DFT results

Formula & Space group & Case & Theory & Remark & Result & measured \\
\hline
rock-salt CaSe & - & - & LAK & - & aggregate shear modulus 36.5 GPa; aggregate Young's modulus 89.2 GPa; isotropic Poisson ratio ν 0.220; elastic tensor component C11 115 GPa; elastic tensor component C12 21.9 GPa; elastic tensor component C13 21.9 GPa & - \\
cubic Laves phase GdPt2 & - & - & r2SCAN+D3 & - & a 7.636 Å & a = 7.577 Å (C15 Cu2Mg type) \\
tetragonal Mo5Si3 & I4/mcm & - & OFR2 & - & a 9.616 Å; c 4.876 Å & a = 9.62, c = 4.9 Å (pure, not carbon-stabilised) \\
1T-NiTe2 & - & - & vdW-DF2 & - & a 4.019 Å; c 5.783 Å & a = 3.85 Å (hP3) \\
hexagonal LiIO3 & - & - & DFT (PBE) & - & formation energy -0.93 eV per atom & formation enthalpy = -120.31 kcal/mol (298 K) \\
MnV2O4 & Fd-3m & - & r2SCAN+D3 & D3 may have made this false & elastic tensor component C33 219 GPa; elastic tensor component C44 64.9 GPa; elastic tensor component C66 64.9 GPa & - \\
PtAs2 & Pa-3 & - & DFT (r2SCAN) & - & bulk modulus B 153 GPa & bulk modulus = 224 GPa (cubic pyrite, powder, synchrotron X-ray diffraction in diamond anvil cell) \\
TlAsSe2 & P21/c & - & LAK & it relaxed far from the starting structure & a 6.559 Å; unit-cell edge length b 25.094 Å; c 13.244 Å; β 109.28 ° & - \\
B2 ScAl & Pm-3m & - & RPBE & - & volume 19.8 Å3/atom & - \\
Cd4P2I3 & Pbca & using the r2SCAN-rVV10 relaxed structure & LC-ωPBE & - & calculated direct band gap 7.08 eV & - \\
rock-salt YbS & Fm-3m & - & DFT (PBE) & - & volume 21.7 Å3/atom & volume = 22.87 Å³/atom (diffraction) \\
tetragonal CsAuI3 perovskite & - & using the r2SCAN-rVV10 relaxed structure & hybrid DFT (HSE06) & - & calculated energy band gap 0.76 eV & optical gap = 1.31 eV (distorted perovskite, optical reflectivity) \\
Pb5S2I6 & C2/m & - & r2SCAN+D3 & - & a 14.467 Å; unit-cell edge length b 4.456 Å; c 14.697 Å; β 98.12 ° & a = 14.338, b = 4.437, c = 14.552 Å (single crystal, single-crystal X-ray diffraction, on the paper's own axes) \\
brown phase BaNd2CuO5 & - & - & r2SCAN+D4, with HSE06's ε∞ & - & static k value 20.1 & static permittivity = 17.6 (ceramic, microwave frequency (GHz)) \\
cubic perovskite KMnF3 & Pm-3m & - & HSE06+D3 & in its own antiferromagnetic order & net magnetic moment μ 0.00 μ_B/atom & - \\
RuIn3 & P4_2/mnm & - & BEEF-vdW & - & longitudinal sound speed 4.17 km/s; transverse speed of sound 2.41 km/s; Debye temperature (Θ_D) 276 K & Debye temperature = 258 K (single crystal, calorimetric, specific heat) \\
W & - & - & BLYP & - & volume 16.7 Å3/atom & volume = 15.85 Å³/atom (298 K, diffraction) \\
Pb2V2O5(SeO3)2 & P-1 & - & PBE0 & - & a 6.919 Å; unit-cell edge length b 7.227 Å; c 9.950 Å; lattice angle α 97.27 °; β 93.65 °; angle between the a and b axes 95.79 ° & - \\
β-LiAl & Fd-3m & - & DFT (PBE) & - & a 6.356 Å & a = 6.37 Å (δ, cubic) \\
CsCl-type CsBr & - & - & RPBE & - & volume 48.0 Å3/atom & - \\
In(OH)3 & R-3 & - & DFT (r2SCAN) & - & formation energy -1.36 eV per atom & In(OH)3 (cubic, Im-3): formation enthalpy = -916 kJ/mol \\
Pr2Te4O11 & C2/c & using the r²SCAN-relaxed structure & G0W0 from r2SCAN & 4f levels left out & calculated energy band gap 5.37 eV & - \\
orthorhombic CaZrO3 & - & - & revPBE+D3 & - & formation energy -3.31 eV per atom & formation enthalpy = -1776 kJ/mol (powder, 298.15 K, hydrofluoric acid solution calorimetry) \\
monoclinic GeP & C2/m & using the r2SCAN-rVV10 relaxed structure & LC-ωPBE & - & calculated energy band gap 5.31 eV & band gap = 0.9 eV \\